Formula; Space group; Case; Functional; Remark; Calculated direct band gap [eV]; experiment
NiRb₂S₂(010); Immm; 10.7 Å film; HISS; -; 1.733; -
ordered Ba₀.₈Ca₀.₂Te; -; thin film exposing the (112̄0) face, about 10 Å thick ({110} on the underlying cubic axes), with Pb for the outermost Ba; HISS; -; 1.587; -
Ba₂Si₃O₈(001); P2₁/c; 13.9 Å film; HSEsol; -; 2.641; -
PbZnSeTe; P3m1; sheet, 3 layers; HSEsol; -; 1.003; -
PdCs₂TeO₆; P3̄m1; -; HSE12s; -; 4.334; -
Cs₂GeCl₅Br(100); I4mm; 3.7 Å film; hybrid DFT (HSE06); -; 3.649; -
SnLiBr₃(010); P2₁/m; 8.6 Å film; MS-PBEl; -; 3.430; -
PdCs₂Sb₂; Cmcm; -; HLE17; -; 1.242; -
BiCaO₂Cl(010); P2₁/m; 4.1 Å film; DFT (PBEsol); -; 3.252; -
MoO₂Cl₂; Cc; -; DFT (r2SCAN); -; 2.447; -
K₃Cl₂I(112̄0); P3̄m1; 6.9 Å film; N12-SX; -; 4.267; -
Bi₂AcLi₂Rb(112̄0); P3̄m1; 4.9 Å film; HSE03; -; 1.023; -
chalcopyrite BeGeN₂(110); -; 7.4 Å film; hybrid DFT (HSE06); -; 3.148; bulk BeGeN2 (Pmc21): band gap 4.9 eV (powder, diffuse reflectance)
SrTeO₄(010); P2/c; 6.0 Å film; hybrid DFT (HSE06); -; 3.938; -
Zn₂MgTe₃(110); C222₁; 11.8 Å film; HISS; -; 3.133; -
Be₂LiNaAs₂(112̄0); P3̄m1; 7.6 Å film; DFT (PBEsol); -; 1.442; -
ZnBeS₂(010); Pmn2₁; 14.5 Å film; hybrid DFT (HSE06); -; 4.024; -
ordered In₀.₂Al₀.₈N(100); I4̄; 7.1 Å film; PBEsol+D3; -; 0.667; In0.2Al0.8N (alloy, P63mc): band gap 4.44 eV (film, in the basal plane, 300 K, spectroscopic ellipsometry)
InCsBr₂(001); C2/c; 10.0 Å film; hybrid DFT (HSE06); -; 2.981; -
SnTl₂HgI₄(010); C2/m; 9.3 Å film; HSE12s; -; 2.804; -
La₂STe₂(110); Cmc2₁; 8.7 Å film; hybrid DFT (HSE06); -; 1.993; -
ScSr₂O₃Cl(100); P4/nmm; 10.2 Å film; HSEsol; -; 4.316; -
CdGeN₂; I4̄2d; -; mTASK; -; 1.726; -
β-SrHN; -; -; vdW-DF-cx; -; 1.982; -
InB₃N₄(112̄0); P3m1; 5.5 Å film; hybrid DFT (HSE06); doubtful: the cells may differ in a second way, such as a distortion that only some of them made, so their differences needn't come from the stated change; 1.957; -
ordered ReSe₀.₅Te₁.₅; P1̄; -; DFT (LDA); -; 0.789; -
ZnCdMgTe₃(100); Imm2; 8.9 Å film; HSEsol+SOC; -; 2.349; -
ordered Ge₀.₇₅Si₀.₂₅(010); Pmm2; 6.5 Å film, hydrogen-capped; GW (G0W0 from r2SCAN); -; 2.102; -
SnMgSr(001); Pnma; 17.5 Å film; PBEsol+D3(BJ); doubtful: the gap is so narrow that the bands may be crossed or inverted; 0.035; -
rhombohedral BiBaO₃(112̄0); -; 12.4 Å film; DFT (r2SCAN); -; 1.422; -
CsBH₄(001); F4̄3m; 3.6 Å film; evGW0@r2SCAN; doubtful; 9.407; -
CoNbP(010); Pnma; 7.1 Å film; HISS; doubtful: the gap is so narrow that the bands may be crossed or inverted; 0.136; -